First-principles data

SrSiAs2 (space group I-42d) / HSE / volume per atom 25.4 Å^3/atom
BaSb2O6 (space group P4/mmm), -1% biaxial strain in the (001) plane / GGA-PBEsol / volume per atom 13.9 Å^3/atom [observed: unstrained BaSb2O6 (P-31m): volume = 15.59 Å³/atom (294 K, diffraction)]
PtSi2V2 (space group P4/mbm) / WC (remark: doubtful: it includes the strain energy of another functional's geometry) / formation energy -0.57 eV/atom
PbCdZn6Se8 (space group P-42m) / GGA-PBEsol / formation energy -0.55 eV/atom
Al2As4In3Sb (space group R3m) / GGA-PBEsol (remark: without LO-TO splitting) / highest-frequency Γ mode without LO–TO splitting 350 cm^-1
BaAs2O4 (space group R-3m) / r2SCAN+D3(BJ) (remark: doubtful: two programs disagree under rVV10) / lowest Γ-point phonon frequency excluding acoustic modes (imaginary reported as negative) -144.5 cm^-1
CF2Sc2 (space group R-3m) / HISS / theoretical electronic band gap 2.26 eV
wurtzite gallium(III) nitride / HSE12 / theoretical electronic band gap 3.59 eV [observed: band gap = 3.5 eV (wurtzite, 300 K)]
Ag2SrZn2 (space group I4/mmm) / r²SCAN / lowest Γ-point phonon frequency excluding acoustic modes (imaginary reported as negative) 49.40 cm^-1
AlGa3N2Sb2 (space group Cm) / GGA-PBEsol / formation energy -0.25 eV/atom
hexagonal yttrium disilicide, uniaxially strained by +3.6% along [1-100], zero transverse strain / HSE (remark: without LO-TO splitting) / highest-frequency Γ mode without LO–TO splitting 387 cm^-1
CMoSiTi (space group Pmm2) / vdW-DF2 / formation energy -0.10 eV/atom
Na2PbHgCl6 (space group R3), -0.75% uniaxial strain along [1-100] / r²SCAN (remark: without LO-TO splitting) / highest-frequency Γ mode without LO–TO splitting 240 cm^-1
Ag2CdS4Ti (space group I-4) / r2SCAN+rVV10 / theoretical electronic band gap 1.30 eV
Ta2BeNb3 (space group R-3m) / r²SCAN / volume per atom 16.9 Å^3/atom
LiAgIn2SeS3 (space group P1) / DFT-LDA (remark: doubtful: it includes the strain energy of another functional's geometry) / mixing enthalpy with respect to I-4 LiAgIn2S4 and I-4 LiAgIn2Se4 1.783 meV atom⁻¹